{"compound": "In5MgO8", "space_group": "F-43m", "method": "LAK", "DOS near E_F (about ±0.4 eV) [states/eV per atom]": 0.078}
{"compound": "Na6CrS4", "space_group": "P63mc", "system": "spins ferromagnetic", "method": "HSE06", "net spin moment [μB/atom]": 0.36}
{"compound": "Nb2WTaS8", "space_group": "P3m1", "method": "r2SCAN+D3(BJ)", "density [g cm⁻³]": 5.844, "average nearest-neighbor distance ⟨d_NN⟩ [Å]": 2.452, "lattice parameter a [Å]": 3.287, "unit-cell edge length c [Å]": 24.51, "Nb-site bond length averaged over the 6 nearest neighbours [Å]": 2.461}
{"compound": "MoWS4", "space_group": "P-6m2", "system": "P-6m2 configuration, 0% heteroatomic pairs", "measured": "MoWS4 (alloy, P63/mmc): band gap 1.4 eV (photoluminescence at ambient conditions)", "method": "LDA", "calculated band gap E_g [eV]": 0.94}
{"compound": "OsMnCsO6", "space_group": "P312", "method": "CHGNet 0.3.0 (machine-learned potential)", "mean atomic volume [Å³/atom]": 17.3}
{"compound": "InAuSc2", "space_group": "P4/mmm", "method": "PBEsol", "lowest ω_opt(Γ) (< 0 if imaginary) [1/cm]": 72.16}
{"compound": "SnRh2Ba", "space_group": "P63/mmc", "system": "-3% biaxial strain parallel to (10-10), zero out-of-plane strain", "method": "r2SCAN", "remark": "doubtful", "DOS near E_F (about ±0.2 eV) [states/eV per atom]": 0.457}
{"compound": "Na4Si3Ge", "space_group": "Pmm2", "system": "+0.5% biaxial strain in the (010) plane", "method": "r2SCAN", "lattice parameter a [Å]": 3.841, "unit-cell parameter b [Å]": 4.677, "unit-cell edge length c [Å]": 10.72, "density [g cm⁻³]": 2.146, "average nearest-neighbor distance ⟨d_NN⟩ [Å]": 2.724, "minimum distance from Na to its nearest neighbors [Å]": 3.096}
{"compound": "Al5InAs4P2", "space_group": "P3m1", "method": "PBEsol", "mean atomic volume [Å³/atom]": 22.9}
{"compound": "SiO2", "space_group": "P21/c", "measured": "SiO2 (amorphous): electron mass 0.5 m_e (film, tunnelling effective mass, thermally grown thin oxide, Fowler-Nordheim tunnelling)", "method": "LDA", "CBM effective mass [m0]": 0.51}
{"compound": "Cu2BeGeTe4", "space_group": "I-4", "method": "PET-OMAD-S+D3(BJ) (machine-learned potential)", "remark": "without LO-TO splitting", "highest phonon wavenumber at q = 0 (without LO–TO splitting) [1/cm]": 478}
{"compound": "NiFe3", "space_group": "Immm", "method": "PBEsol", "lattice parameter a [Å]": 2.884, "unit-cell parameter b [Å]": 3.921, "unit-cell edge length c [Å]": 7.825, "density [g cm⁻³]": 8.491, "average nearest-neighbor distance ⟨d_NN⟩ [Å]": 2.415, "minimum distance from Fe to its nearest neighbors [Å]": 2.409}